{"compound": "orthorhombic TiW3B4", "space_group": "#25", "method": "r²SCAN", "net magnetization [μ_B/atom]": 0.00}
{"compound": "Cs2Zn3SnTe6", "space_group": "C2/c", "system": "temperature: 300", "method": "Boltzmann equation in r2SCAN+rVV10", "orientation-averaged phonon thermal conductivity at room temperature from r²SCAN Boltzmann transport calculations [W/(m·K)]": 0.49, "minimum over directions of the lattice thermal conductivity κ_l at room temperature from r2SCAN Boltzmann transport [W/(m·K)]": 0.30, "κ_L,max/κ_L,min at room temperature (r2SCAN, BTE)": 1.94, "r2SCAN+vdW average phonon linewidth-to-frequency ratio at room temperature [%]": 4.2, "coherence fraction κ_C/(κ_P + κ_C) at room temperature in vdW-corrected r2SCAN [%]": 35}
{"compound": "monoclinic lithium metavanadate", "space_group": "#9", "method": "HSE", "theoretical E_gap [eV]": 4.66, "experimental value": "LiVO3 (C2/c): band gap = 3.1 eV (powder, 295 K, diffuse reflectance)"}
{"compound": "CuIn", "space_group": "P6/mmm", "method": "r2SCAN+rVV10", "cell volume per atom [Å³ per atom]": 18.1}
{"compound": "CaNb2O4", "space_group": "Pbcm", "method": "HSE", "optical dielectric constant": 7.73, "min. optical phonon freq. (Γ point) [cm⁻¹]": 34, "highest optical phonon frequency for q → 0 including the nonanalytic term [cm⁻¹]": 745}
{"compound": "α-trizinc diphosphide", "method": "r²SCAN", "D_calc [g cm⁻³]": 4.69, "decomposition energy (negative if stable) [meV atom⁻¹]": -72, "E_coh [eV atom⁻¹]": 2.51, "experimental value": "density = 4.55 g/cm³ (tetragonal, 286 K)"}
{"compound": "(100)-oriented cubic Na3BiSe3 surface", "space_group": "#198", "method": "r2SCAN+rVV10", "VBM depth below vacuum [eV]": 5.01}
{"compound": "rhombohedral SiAsH", "space_group": "#160", "method": "HSE06+D3", "cell volume per atom [Å³ per atom]": 17.9}
{"compound": "SmNiB4", "space_group": "Pbam", "system": "(101) surface, no spin", "method": "r²SCAN", "γ_surf [J/m^2]": 1.90}
{"compound": "tetragonal Ba2OsIr3B4", "space_group": "#115", "method": "r2SCAN, with independent particles", "248 nm k value of the film": 1.52, "film RI at 248 nm": 2.44}
{"compound": "orthorhombic MgGa2GeN4", "space_group": "#31", "system": "temperature: 300", "method": "HSE", "c-axis lattice thermal conductivity at room temperature from the Boltzmann transport equation with HSE06 [W/(m·K)]": 99.10}
{"compound": "hexagonal InAlS3", "space_group": "#169", "method": "r²SCAN", "remark": "without LO-TO splitting", "ω_max(Γ) [cm⁻¹]": 478}
{"compound": "triclinic B2O3NH3", "space_group": "#1", "method": "r²SCAN", "shear elastic modulus [GPa]": 24, "Young's modulus [GPa]": 63}
{"compound": "Li2MgB4", "space_group": "R-3m", "method": "rev-vdW-DF2", "theoretical E_gap [eV]": 0.00}
{"compound": "(111)-oriented orthorhombic MnNiAs surface", "space_group": "#62", "method": "r²SCAN", "γ_surf [J/m^2]": 1.05}
{"compound": "(-212)-oriented triclinic Sr2Br3F13 surface", "space_group": "#2", "method": "r²SCAN", "γ_surf [J/m^2]": 0.12}
{"compound": "cubic mercury ferrite", "space_group": "#227", "system": "temperature: 300, grain: 50", "method": "r2SCAN+U", "Γ_4ph/Γ_total of heat-carrying phonons at room temperature (r2SCAN+U, BTE) [%]": 13.4, "MFP above which phonons contribute half of κ_L at room temperature from the Boltzmann transport equation with r²SCAN+U [nm]": 6.2, "normalised phonon thermal conductivity κ_ph/κ_ph,bulk at grain size d = 50 nm and T = 300 K (r2SCAN+U) [%]": 75}
{"compound": "rhombohedral K4Ba3Bi7O21", "space_group": "#146", "method": "r2SCAN+rVV10", "theoretical E_gap [eV]": 0.00}
{"compound": "trigonal CsCu3O2", "space_group": "#164", "system": "temperature: 600, bands: hse06, carriers: holes, doping: 19", "method": "strained cells' levels (r2SCAN, without spin-orbit coupling)", "hole deformation potential [eV]": 1.0}
{"compound": "hexagonal magnesium telluride", "space_group": "#187", "method": "r²SCAN", "cell volume per atom [Å³ per atom]": 27.7, "experimental value": "MgTe (P63mc): volume = 33.00 Å³/atom (diffraction)"}
{"compound": "triclinic Ba5Bi6O18", "space_group": "#1", "method": "r2SCAN, from the optical spectrum", "ħω_p (Drude) [eV]": 2.43}
{"compound": "Na10Cu5Ti4SnO20", "space_group": "C2/m", "method": "r2SCAN+U", "remark": "without LO-TO splitting", "ω_max(Γ) [cm⁻¹]": 649}
{"compound": "Ba10AgAuV6O24", "space_group": "P-3", "method": "r2SCAN+U", "compression modulus [GPa]": 58}
{"compound": "tetragonal NaBa4Be2Zr2B6O18ICl2", "space_group": "#102", "method": "r²SCAN", "heat of formation [eV atom⁻¹]": -2.92}